r²SCAN gives TaO2 (P21/c) a volume of 11.7 Å³/atom. Measurements on TaO2 (I41/a) find a volume of 11.31 Å³/atom (diffraction).
r²SCAN gives NiPd$_7$Al$_8$ (Cm) a density of 7.068 g/cm³, a mean distance to the nearest neighbour of 2.500 Å, a lattice constant a of 12.05 Å, a lattice constant b of 6.048 Å, a lattice constant c of 8.902 Å and a β of the conventional cell of 132.4 °.
r²SCAN+SOC predicts that MgTiAg$_4$ (Cmmm) (-0.75% uniaxial strain along [100]) has a computed band gap of 0.00 eV.
HSE predicts that SnPb$_3$SSe$_3$ (I4mm) has a computed smallest direct gap of 0.165 eV and a median energy of the optical transitions of 2.836 eV.
BEEF-vdW gives AgIn$_3$As$_2$S$_2$ (P-4m2) (remark: without LO-TO splitting) a top optical phonon of 264 cm-1.
G0W0+BSE gives ordered Ta$_{1.5}$Nb$_{0.5}$O$_5$ (Cm) a refractive index at 589 nm with excitons of 2.425.
r²SCAN gives YAlO$_3$ (Pnma) a volume of 10.2 Å³/atom. Experimentally, YAlO3 (P63/mmc) has a volume of 12.34 Å³/atom (diffraction).
HSE gives SrTa$_2$O$_6$ (P-31m) (-1.2% biaxial strain in the (10-10) plane) a volume of 14.3 Å³/atom. In the lab, unstrained SrTa2O6 (Pnma) shows a volume of 13.12 Å³/atom (diffraction).
r²SCAN+SOC predicts that HfTa$_3$C$_3$Si (R3m) (remark: doubtful: it includes the strain energy of another functional's geometry) has an energy of formation of -0.69 eV/atom.
vdW-DF2 predicts that ZrInAl$_2$ (P4/mmm) has an energy of formation of -0.19 eV/atom.
PBEsol+SOC gives Y2TiCu6 (P6/mmm) a computed band gap of 0.00 eV.
PBEsol+D3 gives CsKMgPb (Amm2) (remark: doubtful: it includes the strain energy of another functional's geometry) an energy of formation of -0.13 eV/atom.